With r2SCAN+D3(BJ), we obtain for In4Ga4SSe7 (space group P3m1) (-0.75% biaxial strain in the (0001) plane) an electron effective mass of 0.17 m₀.
Calculations on rhombohedral NaLiTa₂O₆ (space group No. 146) (biaxially strained by -1% in the (101̄0) plane) with AM05 (remark: doubtful) yield an electron effective mass of 0.86 m₀.
With GGA-PBEsol, we obtain for monoclinic InGaO₃ (space group No. 8) (+2% [001] uniaxial strain) an electron effective mass of 0.18 m₀.
With GGA-PBE, we obtain for trigonal ordered ZnS₀.₅Se₀.₅ (space group No. 156) (biaxially strained by +2% in the (0001) plane) an electron effective mass of 0.14 m₀.
With GGA-PBEsol, we obtain for a 2D slab of BiScSTe₂ (in-plane εxx = εyy = +1%) an electron effective mass of 0.14 m₀.
With r2SCAN meta-GGA, we obtain for cubic rubidium hexafluoromanganate(IV) an electron effective mass of 3.15 m₀.
With GGA-PBEsol, we obtain for rhombohedral LiSbTe₂ (space group No. 166) an electron effective mass of 0.15 m₀.
With rev-vdW-DF2, we obtain for trigonal Ge₂SbScTe₅ (space group No. 156) (-1% [11̄00] uniaxial strain) (remark: doubtful) an electron effective mass of 0.19 m₀.
Calculations on orthorhombic La₃TaO₇ (space group No. 20) (at the lattice parameters of Y₃TaO₇) with GGA-PBEsol (remark: doubtful) yield an electron effective mass of 1.42 m₀.
Calculations on hexagonal silicon dioxide (SiO₂) (space group No. 180) (biaxially strained by -3% in the (0001) plane) with GGA-PBEsol yield an electron effective mass of 0.52 m₀. When SiO2 (amorphous) is measured, the electron mass is 0.5 m_e (film, tunnelling effective mass, thermally grown thin oxide, Fowler-Nordheim tunnelling).
Calculations on rhombohedral ordered Sn₀.₅Ge₀.₅N (space group No. 160) with DFT-LDA (remark: doubtful: it relaxed to a cell whose proportions differ from the given one's by over 8%) yield an electron effective mass of 0.36 m₀.
With GGA-PBE, we obtain for RbMg4ScAs4 (space group P2/m) (+3% biaxial strain in the (001) plane) (remark: doubtful) an electron effective mass of 0.45 m₀.
With WC, we obtain for hexagonal Y₂InGaO₆ (space group No. 187) an electron effective mass of 0.37 m₀.
Calculations on cubic Li₈Se₃O (space group No. 221) (at the lattice parameters of Li₈S₃O) with r2SCAN meta-GGA yield an electron effective mass of 0.44 m₀.
With GFN1-xTB (tight binding), we obtain for 15R-silicon carbide (biaxially strained by +1% in the (0001) plane) an electron effective mass of 0.56 m₀. In the lab, unstrained SiC (15R, R3m) shows an electron mass of 1 m_e.
Calculations on orthorhombic YScAlN₃ (space group No. 44) with r2SCAN meta-GGA (remark: doubtful) yield an electron effective mass of 0.32 m₀.
Calculations on monoclinic YSc₄InN₆ (space group No. 8) (-4.5% [010] uniaxial strain) with r2SCAN meta-GGA yield an electron effective mass of 0.34 m₀.
Calculations on hieratite (potassium fluorosilicate) (+1.6% [001] uniaxial strain) with BLYP yield an electron effective mass of 0.55 m₀.
With GGA-PBE, we obtain for tetragonal In₃GaAl₂Sb₆ (space group No. 115) (remark: doubtful: the gap is so narrow that the bands may be inverted) an electron effective mass of 0.02 m₀.
With r2SCAN+rVV10, we obtain for trigonal HfPtS₄ (space group No. 156) an electron effective mass of 0.59 m₀.
Calculations on trigonal stannic oxide (SnO₂) (space group No. 152) (+1% biaxial (101̄0) strain at constant perpendicular cell length) with GGA-PBEsol yield an electron effective mass of 0.33 m₀. In the lab, unstrained SnO2 (P42/mnm) shows an electron mass of 0.3 m_e (density-of-states).
Calculations on Ba2TiPbO6 (space group P4/mmm) with r2SCAN meta-GGA yield an electron effective mass of 0.29 m₀.
With WC, we obtain for orthorhombic K₅AuO₂I₂ (space group No. 55) (under 2 GPa pressure) an electron effective mass of 0.86 m₀.
With vdW-DF-C09, we obtain for trigonal magnesium phosphide (Mg₃P₂) (space group No. 164) an electron effective mass of 0.33 m₀.
With PBEsol+D3(BJ), we obtain for monoclinic InGa₆AlN₈ (space group No. 8) (-3% [100] uniaxial strain) an electron effective mass of 0.18 m₀.
Calculations on orthorhombic HfZrTi₂O₈ (space group No. 21) (-0.8% [001] uniaxial strain) with GGA-PBEsol (remark: doubtful) yield an electron effective mass of 0.75 m₀.
Calculations on Hf3SnO8 (space group P2/m) (at 3 GPa) with GGA-PBEsol yield an electron effective mass of 0.60 m₀.
Calculations on cubic copper(I) oxide (Cu₂O) (space group No. 224) with GGA-PBEsol yield an electron effective mass of 0.94 m₀. Experiment gives it an electron mass of 0.99 m_e (cuprite).
Calculations on monoclinic Al₄PAsSb₂ (space group No. 8) (+2% biaxial (100) strain at constant perpendicular cell length) with GGA-PBEsol (remark: doubtful: the gap is so narrow that the bands may be inverted) yield an electron effective mass of 0.10 m₀.
With GGA-PBE, we obtain for monoclinic ordered Sn₀.₂₅Si₀.₇₅O₂ (space group No. 5) an electron effective mass of 0.77 m₀.
Calculations on trigonal ZrSiC₂ (space group No. 156) with rSCAN (remark: doubtful) yield an electron effective mass of 0.81 m₀.
With GGA-PBEsol, we obtain for rhombohedral OICl (space group No. 148) an electron effective mass of 0.68 m₀.